Simulation summary

Calculations on Hf5Pt3 [P-4m2] (lattice parameters set to Ti5Pt3 values) with LAK yield a computed band gap of 0.00 eV.

Calculations on Zn7S2Se2Te3 [R3m] with HISS+SOC yield a computed band gap of 1.36 eV.

With DD-RSH-CAM, we obtain for indium arsenate (InAsO4) [I4_1/amd] a computed band gap of 5.20 eV.

When Li3PO4 (Pnma) is measured, the optical gap is 8.16 eV (single crystal, 293 K, optical absorption edge at K = 100 cm-1). Calculations on lithium phosphate (Li3PO4) [P-43m] with LAK yield a computed band gap of 5.54 eV.

With HSE, we obtain for Cd6SSe4Te [P3m1] a computed band gap of 0.87 eV.

Calculations on AgAuAs2O4 [Pm] with RS-DDH yield a computed band gap of 2.55 eV.

Calculations on HfSnS4 [P3m1] with r2SCAN+D3(BJ) yield a computed band gap of 1.49 eV.

With GAM, we obtain for TiWRhAl3 [Amm2] a computed band gap of 0.00 eV.

Experiment gives unstrained BN (cubic, F-43m) a band gap of 6.4 eV. With HSE, we obtain for c-boron nitride (biaxial ε∥ = -0.5%, (111) plane) a computed band gap of 5.90 eV.

With HSE, we obtain for In2SbGaAlAs5 [Cm] a computed band gap of 0.64 eV.

In experiments on OsB2 (Pmmn), the band gap is 0 eV (a metal, no gap). With HSE, we obtain for RuB2-type osmium diboride a computed band gap of 0.00 eV.

With B1WC, we obtain for Ga3AlP3Sb [Amm2] a computed band gap of 1.19 eV.

Experiment gives unstrained HfO2 (phase not stated) a band gap of 5.8 eV (approximate). With HISS+SOC, we obtain for HfO2 [Pmn21] (+2.25% shear strain between [100] and [010]) a computed band gap of 6.27 eV.

With GGA-PBEsol, we obtain for Mo2Al [Cmcm] a computed band gap of 0.00 eV.

With GGA-PBEsol, we obtain for Ca2Pd3Zn [R-3m] a computed band gap of 0.00 eV.

Calculations on WMoRhRu [Pmmm] with HSE yield a computed band gap of 0.00 eV.